Simulation summary

Calculations on Co3Ta2Si4 in P-3m1, trigonal with MACE-MPA-0 (machine-learned potential) yield a lowest optical phonon at the zone centre (negative if imaginary) of 77.56 cm⁻¹.
With DFT-PBE, we obtain for Pb2ZrRuO6 in R3m a volume of 13.7 Å³/atom.
With DFT-r2SCAN, we obtain for MgSnSeTe in P-6m2, hexagonal a density of states within about 0.2 eV of the Fermi level of 0.518 states/eV per atom.
With rev-vdW-DF2, we obtain for Ga2AsBr in R3m a lowest optical phonon at the zone centre (negative if imaginary) of 36.34 cm⁻¹.
With PET-OMat-S (machine-learned potential), we obtain for PbFCl-type ZrOS (-0.75% biaxial strain in the (001) plane) an energy relative to the unstrained cell of 1.362 meV/atom and a mean in-plane stress, positive in tension of -2.114 GPa.
With DFT-PBEsol, we obtain for HgCdSnSe2S2 in C2, monoclinic a density of 5.756 g/cm³, a mean distance to the nearest neighbour of 2.493 Å, a lattice constant a of 8.153 Å, a lattice constant b of 11.02 Å, a lattice constant c of 5.842 Å and a β of the conventional cell of 134.0 °.
Calculations on InAlBi2 in P-4m2 (+2.4% biaxial strain in the (001) plane) with PET-MAD-S 1.6 (machine-learned potential) yield an energy relative to the unstrained cell of 7.184 meV/atom and a mean in-plane stress, positive in tension of 1.350 GPa.
Calculations on BiCr3F12 in Im-3m, cubic with DFT-r2SCAN yield a calculated gap between filled and empty bands at the mesh's k-points, which can be wider than the band gap (0 if under 0.1 eV) of 1.83 eV.
With RPBE, we obtain for Au5Sn in R32 (-2% uniaxial strain along [11-20]) a density of states within about 0.2 eV of the Fermi level of 0.276 states/eV per atom.
Calculations on TiCo2Ta in P4/mmm with EAM (force field) (remark: not the ground state; without LO-TO splitting) yield a highest zone-center phonon of 296 cm-1.
With revPBE, we obtain for NaTiNCl in R3m, rhombohedral a mean Fermi velocity of 1.609 10⁵ m/s and a largest spin moment on one atom of 0.916 μB.
Calculations on PbSi2Ge3 in C222 (-1.5% biaxial strain in the (010) plane) with DFT-PBE yield a volume of 24.7 Å³/atom.
Calculations on alpha-Ge3N4 (+2% biaxial strain in the (0001) plane) with DFT-r2SCAN yield a strain normal to the (0001) plane of -1.166 %.
Calculations on CuBiOTe in P4/nmm, tetragonal (+2% biaxial strain in the (100) plane) with optB88-vdW (remark: doubtful) yield a density of states within about 0.2 eV of the Fermi level of 0.111 states/eV per atom.
With DFT-PBE, we obtain for Ca2CdGe in Fmmm (-1% uniaxial strain along [001]) a volume of 25.7 Å³/atom.
Calculations on ScAlNb2O8 in C222, orthorhombic (+2.4% biaxial strain in the (010) plane) with DFT-r2SCAN (remark: doubtful) yield an electron effective mass of 0.53 m_e.
Calculations on LiCr2InF8 in I422, tetragonal (+1.2% biaxial strain in the (001) plane) with DFT-PBE yield a volume of 12.4 Å³/atom.
With PBE+D3(BJ), we obtain for CaBi2SnO6 in R-3 (-1.5% biaxial strain in the (0001) plane) an energy relative to the unstrained cell of 4.836 meV/atom and a mean in-plane stress, positive in tension of -3.475 GPa.
With PET-MAD-S 1.6 (machine-learned potential), we obtain for SiC in Imm2 a formation energy of 0.27 eV/atom. Experiment gives SiC (phase not stated) a formation enthalpy of -65.3 kJ/mol, or -0.338 eV/atom (298 K, marked uncertain).
With DFT-PBEsol, we obtain for IrCoSi2 in P4/mmm a calculated band gap of 0.00 eV.
With TPSS, we obtain for Pb2SSe in P4/mmm (+1% uniaxial strain along [001]) a calculated band gap of 0.34 eV. Experimentally, unstrained PbS0.5Se0.5 (alloy, Fm-3m) has a band gap of 0.33 eV (300 K).
Calculations on NdGeSi in Imma, orthorhombic (-1.5% biaxial strain in the (001) plane) with DFT-PBE yield a lattice constant a of 4.074 Å, a lattice constant b of 4.220 Å, a lattice constant c of 15.09 Å, a density of 6.273 g/cm³, a mean distance to the nearest neighbour of 2.669 Å and a shortest distance from Si to its first shell of neighbours of 2.357 Å.
Calculations on hexagonal YPdAl in P-62m (-2% biaxial strain in the (11-20) plane) with DFT-PBE yield a lattice constant a of 7.108 Å, a lattice constant c of 3.979 Å, a density of 6.228 g/cm³, a mean distance to the nearest neighbour of 2.752 Å, a shortest distance from Y to its first shell of neighbours of 2.906 Å and a longest distance from Y to its first shell of neighbours of 3.294 Å. As measured, unstrained YPdAl (P-62m) has a = 7.22, c = 3.943 Å (300 K, X-ray powder diffraction).
Calculations on Ge2SSe in Amm2, orthorhombic with DFT (LDA) yield a formation energy of -0.27 eV/atom.
With PBE+U, we obtain for FeMn3O7 in R-3, rhombohedral a magnetic moment of 0.46 μB/atom.
With DFT-r2SCAN, we obtain for BaSrHfPbO6 in Pmmm, orthorhombic (on the lattice of BaSrHfTiO6) a calculated band gap of 3.14 eV.
With DFT-PBEsol, we obtain for HfSn3O8 in P-42m, tetragonal a volume of 11.3 Å³/atom.
With DFT (LDA), we obtain for PbSnCdSe3 in I4mm, tetragonal (at 4 GPa) a density of states within about 0.2 eV of the Fermi level of 0.080 states/eV per atom.
With PET-MAD-S 1.6+D3(BJ) (machine-learned potential), we obtain for wurtzite CdSe in P63mc, hexagonal (remark: without LO-TO splitting) a highest zone-center phonon of 189 cm-1.
With DFT (LDA), we obtain for MgZnSe2 in Cm, monoclinic (-2.4% uniaxial strain along [001]) a hole mass (harmonic mean over directions) of 0.367 m_e.
Calculations on SrZn2Sb2 in P-3m1, trigonal (+3% uniaxial strain along [11-20]) with DFT-r2SCAN (remark: doubtful) yield a density of states within about 0.2 eV of the Fermi level of 0.027 states/eV per atom.
With DFT-PBEsol, we obtain for Mg2SnZnO4 in I4mm a lattice constant a of 3.079 Å, a lattice constant c of 19.66 Å, a density of 5.287 g/cm³, a mean distance to the nearest neighbour of 2.072 Å, a shortest distance from Zn to its first shell of neighbours of 1.972 Å and a longest distance from Zn to its first shell of neighbours of 2.186 Å.